At the r2SCAN meta-GGA level, the (101) face of sellaite (MgF2) (7.7-Å-thick slab) shows a computed E_g of 7.0 eV. Measurements on bulk MgF2 (P42/mnm) find a band gap of 12.4 eV (reflectance). At the DFT (PBE) level, behierite (BTaO4) shows a formation energy of -2.7 eV per atom. At the HSE06@PBE level, the (100) face of Al5NP4 in #44 (3.7-Å-thick slab) shows a computed E_g of 2.9 eV. According to DFT (PBE), the (11-20) surface of InGaS3 in R3c (9.5 Å film) has an ionization potential of 6.3 eV. According to r²SCAN+rVV10, a nanosheet of orthorhombic GeS in #62 (thickness 1 layer) has an ionization potential of 5.3 eV. As measured, GeS (orthorhombic layered, Pnma) has an ionisation energy of 5.74 eV (XPS). According to DFT (PBEsol), the neutral point defect V_Na (site 3 of 3) in Na14Mn2O9 in #147 (simulation box of 25 atoms) has a total magnetization of the cell of 8.937 μ_B and a maximum site-projected spin moment of 3.885 μ_B. At the SCAN level, a nanosheet of Ga2TeS in #160 (layer count 4) (remark: doubtful) shows an ionization potential of 5.7 eV. According to PET-OMat-S (machine-learned potential), a nanosheet of Ta2PdS6 in #12 (thickness 1 layer) (remark: doubtful: it includes the strain energy of another functional's geometry) has a formation energy of -0.9 eV per atom.